Computed values

Compound  Symmetry  System  Method  Remark  net magnetic moment μ [μB per atom]  experimental value
magnesium nickel chloride (MgNiCl4)  -  freestanding sheet  PBEsol  -  0.33  -
MgMn2SbBi  P3m1, trigonal  -  r2SCAN  -  0.03  -
hafnium ruthenium niobium oxide (HfRu2NbO8)  P2/m, monoclinic  -  PBEsol  doubtful  0.05  -
hafnium titanium vanadium oxide (Hf2TiVO8)  Cm, monoclinic  biaxially strained by -2% in the (100) plane  r2SCAN  -  0.08  -
sodium cobalt fluoride (NaCoF4)  Cmmm, orthorhombic  biaxially strained by -0.5% in the (001) plane  PBE  -  0.67  -
tin iron germanide (SnFeGe)  Ima2, orthorhombic  ferromagnetically ordered  PBEsol  -  0.44  -
strontium iron tantalum oxide (Sr2FeTaO6)  P4/mmm, tetragonal  uniaxial ε_[100] = +1.5%, ε⊥ = 0  r2SCAN  -  0.47  -
lanthanum cobalt arsenide (LaCo2As2)  I4/mmm, tetragonal  biaxially strained by +3% in the (001) plane  LDA  -  0.35  LaCo2As2 (I4/mmm): net moment 0.176 μB/atom (with 1.98 Co atoms per formula unit, at 10 K, from the magnetisation in a field, on a polycrystal)
manganese iron arsenide (MnFeAs)  P4/nmm, tetragonal  uniaxial ε_[110] = +3%, ε⊥ = 0  PBE  -  0.00  -
filled skutterudite Fe4LaSb12  -  -  PBE  -  0.06  -
manganese bismuth bromide (Mn2BiBr)  P3m1, trigonal  -  r2SCAN  -  0.00  -
Ir2CoAl3 intermetallic  C2/m, monoclinic  uniaxial [010] strain of -1.2%  r2SCAN  -  0.09  -